Simulation summary

When CuPt-ordered InAlP2 (R3m) is calculated with GGA-PBE, the ΔH_f is -0.42 eV per atom.
When the point defect N_C (site 1 of 2) in 4H-SiC (1 of 16 replaced) is calculated with PET-OMAD-S+D3(BJ) (machine-learned potential), the energy of substitution is -1.55 eV.
We ran r²SCAN on Ga substituting for Si in Ru4Ge3Si (R3) (1 in 4) and found that its energy of substitution is 0.52 eV.
When ordered Hf0.5Zr0.5N (No. 123) is calculated with r2SCAN+rVV10, the mean atomic volume is 11.7 Å3/atom.
We ran GGA-PBEsol on GaInO3 (No. 148) and found that its mean atomic volume is 11.1 Å3/atom. Experimentally, GaInO3 (P63/mmc) has a volume of 11.42 Å³/atom (diffraction).
We ran GGA-PBEsol on B2 RbI and found that its cell length a is 4.352 angstrom, its volumetric mass density is 4.278 g/cc, its ⟨d_NN⟩ is 3.769 angstrom and its smallest interatomic separation is 3.769 angstrom. As measured, RbI (NaCl type, Fm-3m) has a density of 3.55 g/cm³.
When the (11-20) face of GeSi4C (No. 156) (3.6-Å-thick slab) is calculated with MS2, the VBM depth below vacuum is 5.11 eV.
When BiSb3Se3Te3 (No. 1) is calculated with HSE06@PBE, the theoretical gap between the highest occupied and lowest unoccupied levels is 0.134 eV.
When the (001) face of NbPt2 (No. 71) (12.7-Å-thick slab) is calculated with GGA-PBEsol, the surface formation energy is 2.59 J m-2.
When face-centered cubic Au is calculated with RPBE, the mean atomic volume is 18.5 Å3/atom. Measurements on Au (Fm-3m) find a volume of 16.88 Å³/atom (293 K, diffraction).
We ran PBE+D3(BJ) on the neutral point defect V_Cd in ordered Zn0.25Cd0.75O (No. 215) (cell size N_atoms = 32) and found that its net spin magnetic moment per cell is 2 Bohr magnetons and its maximum site-projected spin moment is 0.314 Bohr magnetons.
We ran GGA-PBE on the (11-20) face of ordered Ge0.5Si0.5C (No. 160) (6.3-Å-thick slab) (remark: doubtful: it includes the strain energy of another functional's geometry) and found that its surface formation energy is 1.74 J m-2.
When the neutral point defect V_Ge in ZnGeN2 (No. 160) ((0001) biaxial strain ε = -0.8% (indexed on the ordered crystal's axes), 28 atoms per cell) is calculated with GGA-PBEsol, the average outward relaxation of the first-neighbor shell around the defect is 0.260 angstrom and the maximum host-atom displacement is 0.404 angstrom.
We ran GGA-PBEsol on the neutral point defect V_P (site 2 of 4) in GaAl5P4Sb2 (No. 1) (cell size N_atoms = 24) (remark: doubtful: the moment doesn't fit the electron count, so bands are partly filled on this k-mesh) and found that its net spin magnetic moment per cell is 0.776 Bohr magnetons and its maximum site-projected spin moment is 0.053 Bohr magnetons.
When the (010) face of Ag2InSn (No. 11) (7.4-Å-thick slab) is calculated with GGA-PBEsol, the vacuum work function is 4.29 eV.
We ran PBE+D3(BJ) on a 2D slab of PbSiAs2 (No. 160) (thickness 1 layer) (remark: doubtful) and found that its EA is 3.56 eV.